First-principles data

compound & symmetry & case & method & remark & result & observed \\
\hline
ordered GaTe$_{0.5}$Se$_{0.5}$ & R3m & - & LDA & - & calculated bandgap 0.19 eV & GaTe0.5Se0.5 (alloy, monoclinic, C2/m): band gap = 1.8 eV (nanostructure, photoluminescence) \\
Pb$_3$VO$_5$ & I4/mcm & - & WC & - & calculated bandgap 0.00 eV & - \\
TiCu & P-6m2 & - & r²SCAN & - & mean density of states in a window of roughly ±0.2 eV centred on E$_F$ 1.103 states/eV per atom; ⟨v$_F$⟩ 2.899 10⁵ m/s & - \\
Cu$_3$Se$_2$Te & P3m1 & - & PBEsol & - & mean density of states in a window of roughly ±0.4 eV centred on E$_F$ 0.345 states/eV per atom & - \\
ilmenite-type lithium metaarsenate & R-3 & (0001) plane strained biaxially by +0.8% & PBEsol & - & atomic volume 9.8 A^3/atom & unstrained LiAsO3 (R-3): volume = 9.48 Å³/atom (diffraction) \\
ordered Zr$_{0.5}$Ti$_{0.5}$N & R-3m & (0001) plane strained biaxially by -1.6% & PBEsol & - & mean density of states in a window of roughly ±0.2 eV centred on E$_F$ 0.372 states/eV per atom; energy relative to the unstrained structure 7.911 meV per atom; average in-plane normal stress (+ tensile, − compressive) -7.546 GPa & - \\
Hf2TiC3 & I4/mmm & - & PET-OMat-S (machine-learned potential) & without LO-TO splitting & ω$_{max}$(Γ) 700 cm-1 & - \\
Mn$_6$FePd & Pm-3 & - & PET-OMat-S (machine-learned potential) & not the ground state & E$_{form}$ 0.12 eV per atom & - \\
tungsten mononitride & I4/mmm & - & LDA (VWN) & - & mean density of states in a window of roughly ±0.2 eV centred on E$_F$ 0.403 states/eV per atom; ⟨v$_F$⟩ 3.832 10⁵ m/s & - \\
ordered Cd$_{0.625}$Hg$_{0.125}$Zn$_{0.25}$Se & P3m1 & - & HSE06@PBE & - & calculated E$_g$^dir 0.918 eV & - \\
In$_2$Ag$_3$Sn$_2$ & C2/m & - & PBE & - & calculated bandgap 0.00 eV & - \\
In$_4$Sb$_3$Bi & Pmm2 & - & PBEsol & - & first-shell Sb bond distance (max.) 2.834 angstrom & - \\
ordered InGa$_{0.5}$Al$_{0.5}$O$_3$ & R3 & - & HSE06 & - & calculated bandgap 3.84 eV & - \\
cubic boron phosphide & - & - & PET-OMat-S (machine-learned potential) & - & atomic volume 11.7 A^3/atom & volume = 11.68 Å³/atom (diffraction) \\
Fe$_3$AlB & Pm-3m & - & PBE & - & atomic volume 11.1 A^3/atom & - \\
Pd2GeSi & Pmn21 & -1% biaxial strain in the (100) plane & vdW-DF-cx & - & mean density of states in a window of roughly ±0.2 eV centred on E$_F$ 0.234 states/eV per atom & - \\